Calculated properties

When O<sub>4</sub>TiV (No. 26) (+1.5% (001) biaxial strain) is calculated with PBEsol+U, the maximum atom-resolved spin moment is 1.079 μ_B.
We ran rVV10 on SiCl4 (I-43m) and found that its elastic tensor component C<sub>11</sub> is 5.21 GPa, its elastic tensor component C<sub>12</sub> is 6.64 GPa and its elastic tensor component C<sub>44</sub> is 6.78 GPa.
We ran vdW-DF3-opt2 on Ca<sub>6</sub>Si<sub>5</sub>SnSr<sub>6</sub> (No. 174) (+1.5% (0001) biaxial strain) and found that its mean atomic volume is 30.9 Å³/atom.
We ran r2SCAN on AgCuMgZn<sub>6</sub> (No. 8) (+0.75% (010) biaxial strain) and found that its a-axis lattice constant is 8.738 angstrom, its b-axis lattice constant is 3.890 angstrom, its lattice parameter c is 8.232 angstrom, its calculated density is 7.386 g cm⁻³, its avg. NN distance r<sub>NN</sub> is 2.665 angstrom and its minimum distance from Mg to its nearest neighbors is 2.736 angstrom.
When unstrained Cu4Ti3 (Cu4Ti3 type, I4/mmm) is measured, a = 3.126 Å. We ran r2SCAN on Cu<sub>4</sub>Ti<sub>3</sub> (No. 139) (-2.4% (001) biaxial strain) and found that its a-axis lattice constant is 3.041 angstrom, its lattice parameter c is 20.38 angstrom, its calculated density is 7.009 g cm⁻³, its avg. NN distance r<sub>NN</sub> is 2.547 angstrom, its minimum distance from Ti to its nearest neighbors is 2.596 angstrom and its maximum distance from Ti to its first-shell neighbors is 3.240 angstrom.
Measurements on LaN (Fm-3m) find a bulk modulus of 135 GPa (rocksalt (B1), powder, 300 K, high-pressure XRD). We ran rVV10 on rock-salt LaN (Fm-3m) and found that its K<sub>0</sub> is 122 GPa.
We ran r2SCAN+rVV10 on AgAl<sub>2</sub>Cu<sub>2</sub>Rh<sub>3</sub> (No. 47) and found that its mean atomic volume is 13.2 Å³/atom.
We ran PBEsol on Co<sub>2</sub>Ir<sub>3</sub> (No. 65) and found that its polycrystalline longitudinal sound velocity is 5.408 km s⁻¹, its transverse wave speed c<sub>T</sub> in a polycrystalline solid is 3.013 km s⁻¹ and its Debye characteristic temperature from elastic data is 428.2 K.
We ran HSE06 on Ag<sub>2</sub>Cs<sub>2</sub>NiPdSe<sub>4</sub> (No. 25) and found that its calculated E<sub>gap</sub> is 0.59 eV.
When BaSrPbRuO6 (F-43m) is calculated with OFR2 (remark: not the ground state), the ΔE<sub>f</sub> is -1.83 eV/atom.
When Fe4CoIn2 (R-3m) is calculated with MACE-MPA-0 (machine-learned potential), the mean atomic volume is 14.2 Å³/atom.
When Y3CuS6 (P-1) is calculated with r2SCAN, the isotropic shear modulus μ (Hill approximation) is 27.37 GPa, the Young's modulus E in the Hill approximation is 72.22 GPa, the VRH Poisson's ratio is 0.320, the polycrystalline longitudinal sound velocity is 5.138 km s⁻¹ and the transverse wave speed c<sub>T</sub> in a polycrystalline solid is 2.646 km s⁻¹.
We ran PBEsol on N<sub>3</sub>Pt<sub>2</sub>Sb (No. 4) and found that its electronic DOS in a window of about ±0.4 eV centered on the Fermi energy is 0.246 states/eV per atom.
We ran OFR2 on Br<sub>7</sub>STa<sub>3</sub> (No. 8) (uniaxial strain ε = -1.5% along [010]) and found that its median energy of optical transitions is 4.754 eV.
When Cl<sub>4</sub>In<sub>2</sub>NaTl (No. 10) is calculated with PBEsol, the ΔE<sub>f</sub> is -1.05 eV/atom.
We ran HSE06 on InN<sub>4</sub>ScY<sub>2</sub> (No. 47) and found that its calculated E<sub>gap</sub> is 1.75 eV.
We ran PBEsol on AgF<sub>3</sub>K<sub>2</sub> (No. 164) and found that its low-frequency dielectric constant is 7.2.
We ran LDA on Hf<sub>2</sub>S<sub>7</sub>SeZr<sub>2</sub> (No. 156) (remark: doubtful: it includes the strain energy of another functional's geometry) and found that its ΔE<sub>f</sub> is -1.64 eV/atom.
When Ga<sub>2</sub>In<sub>2</sub>NSb<sub>3</sub> (No. 156) is calculated with PET-OMat-S (machine-learned potential), the ΔE<sub>f</sub> is 0.23 eV/atom.
We ran r2SCAN+D3(BJ)+SOC on CFI<sub>3</sub> (No. 62) and found that its ΔE<sub>f</sub> is -0.27 eV/atom.
We ran rev-vdW-DF2 on Se<sub>3</sub>Sn<sub>2</sub>Te<sub>3</sub>Ti (No. 156) and found that its electronic DOS in a window of about ±0.2 eV centered on the Fermi energy is 0.374 states/eV per atom.
We ran r2SCAN on Ge<sub>4</sub>ScTiZr<sub>4</sub> (No. 83) and found that its ΔE<sub>f</sub> is -0.86 eV/atom.
We ran PET-MAD-S 1.6 (machine-learned potential) on Ga3AlP3As (Pmm2) and found that its ΔE<sub>f</sub> is -0.54 eV/atom.
We ran HSE06 on NPbScTi (No. 164) and found that its K<sub>0</sub> is 124 GPa.